* Ba2LaRuO6 (#2): r2SCAN+D3(BJ)-ATM (remark: not the ground state) maximum spin magnetic moment on a single atom 1.816 μ_B [experimental value: ordered moment = 1.96 μB (powder, for Ru, neutron diffraction)]